At the r²SCAN level, SnCd4Se2Te3 in R3m shows an energy of formation of -0.46 eV/atom.

At the r²SCAN level, ScGa in Pnma shows a bulk modulus of 85 GPa.

At the vdW-DF-cx level, WRh2Al in P4/mmm (+1% biaxial strain in the (100) plane) shows a density of states within about 0.2 eV of the Fermi level of 0.331 states/eV per atom and a mean Fermi velocity of 5.733 10⁵ m/s.

At the BLYP level, HgMg4Te5 in R-3m shows a density of states within about 0.2 eV of the Fermi level of 0.211 states/eV per atom.

According to HSE, AlW2ZrC2 in P63/mmc (remark: doubtful: it includes the strain energy of another functional's geometry) has an energy of formation of -0.37 eV/atom.

Measurements on BeO (P63mc) find a band gap of 10.6 eV. At the HSE level, wurtzite BeO in P63mc shows a computed band gap of 9.51 eV.

As measured, unstrained Cu5Sn2S7 (C2) has a volume of 19.59 Å³/atom (293 K, diffraction). According to r²SCAN, Cu5Sn2S7 in C2 (-1.2% equibiaxial strain in (100)) has a volume of 19.3 Å³/atom.

At the OFR2 level, In2RuZr6 in P-62m shows a volume of 21.5 Å³/atom.